Computed values

Crystal & Space group & System & Functional & Remark & Result & observed \\
\hline
LaCoIn$_{2}$Bi & P4/mmm & - & hybrid DFT (HSE06) & - & theoretical electronic band gap 0.0 eV & - \\
Zr3In & Pm-3n & - & hybrid DFT (HSE06) & doubtful: it includes the strain energy of another functional's geometry & enthalpy of formation -0.2 eV per atom & - \\
HfTaCr$_{4}$ & F-43m & - & PBEsol+DMFT & - & largest persistent d-electron local moment in the paramagnet 0.149 μB; maximum instantaneous local moment of a d shell 1.998 μB; ratio of the quasiparticle effective mass to the band mass 1.224 & - \\
KNaCu$_{2}$TeSe & P3m1 & 1 + 1 superlattice & DFT-PBEsol & - & theoretical electronic band gap 0.0 eV & - \\
CoNiFeCu & Pmm2 & 1 + 1 superlattice & EAM (force field) & - & modulus of rigidity (Hill average) 55.04 GPa; isotropic Young's modulus in the Voigt–Reuss–Hill (VRH) scheme 145.9 GPa; ν (Hill average) 0.326; polycrystalline longitudinal sound velocity 4.972 km/s; S-wave velocity of the polycrystalline material 2.527 km/s; Debye temperature from elastic constants 374.5 K & - \\
Tl$_{2}$K$_{2}$SeS & Pmc2$_{1}$ & 1 + 1 superlattice & WC & - & theoretical electronic band gap 1.1 eV & - \\
Ti$_{2}$TaNbBi$_{2}$ & P4mm & 1 + 1 superlattice & rev-vdW-DF2 & doubtful: the average over energy may be far from the value at the Fermi level itself, and can even change the other way & N(E) within ~0.4 eV of E$_{F}$ 0.733 states/eV per atom & - \\
CsRbMg$_{2}$Sb$_{2}$ & P4mm & - & PET-OMAD-S (machine-learned potential) & - & mean atomic volume 34 A^3/atom & - \\
BaSrNi2Zn2Si2Ge2 & C222 & 1 + 1 superlattice & DFT (r2SCAN) & - & N(E) within ~0.4 eV of E$_{F}$ 0.338 states/eV per atom & - \\
CoPdB2 & Pmc21 & 1 + 1 superlattice & DFT-PBEsol & - & enthalpy of formation -0.2 eV per atom & - \\
BaAgBi & P63/mmc & - & DFT-PBEsol & - & mean atomic volume 32 A^3/atom & volume 32.17 Å³/atom (293 K, diffraction) \\
Rb$_{2}$Pb$_{2}$AsBi & P3m1 & - & LAK & doubtful & theoretical electronic band gap 0.5 eV & - \\
UAsSe & P4/nmm & - & DFT (r2SCAN) & - & mean atomic volume 23 A^3/atom & volume 22.11 Å³/atom (diffraction) \\
AlB2-type chromium diboride & - & - & DFT (LDA) & - & mean atomic volume 7 A^3/atom & volume 7.82 Å³/atom (diffraction) \\
Ba3STeSe & P2/m, no. 10 & 1 + 1 superlattice & DFT (r2SCAN) & - & hole eff. mass (directional harmonic avg.) 0.533 mₑ & - \\
CrWB$_{8}$ & Pmn2$_{1}$ & 2 + 2 superlattice & hybrid DFT (HSE06) & - & theoretical electronic band gap 0.0 eV & - \\